Computed values

- monoclinic silver(I) tellurite (P2_1/c), compare: mixture: PBEsol against the same mixture PBEsol energy relative to the mixture of competing phases 71 meV atom⁻¹
- Na3TlF6 (R3): r2SCAN, of the electrons alone, at long wavelengths refractive index 1.446, refractive index anisotropy (Δn) 0.008
- tetragonal Ga3Pa (I4/mmm): r²SCAN ΔE_f -0.20 eV/atom
- tetragonal dimolybdenum boride (I4/mcm): LDA TDDFT absorption depth at 30.4 nm 6.1 nm, TDDFT absorption depth at 58.4 nm 6.0 nm, reflectance at a wavelength of 30.4 nm from time-dependent density functional theory 3.91 %, reflectance at a wavelength of 58.4 nm from time-dependent density functional theory 40.8 %
- tetragonal Ag2CaRbTe4 (I4mm): r2SCAN+rVV10 volume per atom 29.5 Å^3/atom
- tetragonal AgYS2 (I4_1md): r²SCAN ΔE_f -1.54 eV/atom
- ferroelectric KDP (monobasic potassium phosphate), gap: G0W0: the Bethe-Salpeter equation (on r2SCAN's bands, from G0W0's gap) calculated optical gap (first bright exciton, based on the G₀W₀ band gap) 8.39 eV
- TlPbI3 (Cmcm): rev-vdW-DF2 ΔE_f -0.64 eV/atom
- trigonal CdScAsSe (P3m1): HSE06+D3 calculated band gap E_g 1.19 eV
- rhombohedral CaLiI3 (R3c), temperature: 300: PET-OMAD, anharmonic (SCPH) (on a structure that the potential relaxed and DFT didn't) MLIP-based SCPH lowest static phonon frequency of the superlattice at room temperature 18 1/cm, static frequency of the softest cell-doubling mode at room temperature (SCPH, machine-learned potential) 25 1/cm, static ω(Γ) of the lowest optical mode, if IR-active, at room temperature (SCPH, MLIP) 36 1/cm, anharmonicity measure σ^A at room temperature (SCPH, MLIP) 0.38, vibrational free energy at room temperature from SCPH with a machine-learned potential -67.5 meV atom⁻¹, dynamical stabilization temperature (SCPH, machine-learned potential) 0.0 K
- orthorhombic BiLaSb (Cmcm): r²SCAN volumetric mass density 8.30 g/cm3, formation energy with respect to competing phases 89 meV atom⁻¹, cohesive energy 3.85 eV/atom, electronic density of states at the Fermi level N(E_F) 0.47 per eV per atom
- fluorite-type copper dialuminide (Fm-3m): r2SCAN, for the best-conducting or the mean polarisation lowest plasmon resonance energy (max-conductivity or avg. polarization) 1.93 eV
- orthorhombic ZnTl4Br2Cl4 (Pmn2_1): HSE06 calculated minimum direct energy gap 3.29 eV, calculated fundamental gap including spin–orbit effects 3.06 eV
- CaCd2Sb2 (P-3m1): Slack's formula on r2SCAN+rVV10's elastic constants lattice thermal conductivity estimated with the Slack equation at room temperature 3.8 W/m·K; vs observed: thermal conductivity 1.06 W/(m K) (295 K, less the electrons' part, measured total less a negligible Wiedemann-Franz part)
- CsNa2Ag3P2 (R-3m): optB86b-vdW magnetization M 0.00 μB/atom
- cubic Ru3ZrC (Pm-3m): PBE volume per atom 13.7 Å^3/atom